Computed values

At the PBEsol level, tetragonal Y₈O₈STe₃ (P4/mmm) (P = 4 GPa) shows a mean atomic volume of 17.3 Å3/atom.

At the rev-vdW-DF2 level, cubic CoCu (Pm3̄m) shows a net spin moment of 0.72 μB per atom.

At the PBEsol level, nickeline (NiAs) (P63/mmc) (at 5 GPa) shows a mean atomic volume of 13.5 Å3/atom. Experiment gives NiAs (P63/mmc) at ambient pressure a volume of 14.07 Å³/atom (diffraction).

According to PBE, tetragonal HfTiO₄ (I4̄m2) has a calculated Eg^dir of 2.488 eV.

At the PBE level, tetragonal V₄CoB₂Ge (I4/mcm) shows a max. atomic spin moment ms of 0.590 μB.

According to PBE+D3(BJ), Si2CGe (P-4m2) (+2% biaxial strain in the (001) plane, other dimensions held) (remark: without LO-TO splitting) has a top zone-centre optical mode of 594 cm-1.

According to MACE-MPA-0 (machine-learned potential), breithauptite (NiSb) (P6₃/mmc) has a mean atomic volume of 17.7 Å3/atom. As measured, it has a volume of 17.28 Å³/atom (diffraction).

According to PET-OMat-S (machine-learned potential), hexagonal PdNi₃In₂ (P6̄m2) (under biaxial strain of -0.5% in the (0001) plane) has a mean atomic volume of 16.5 Å3/atom.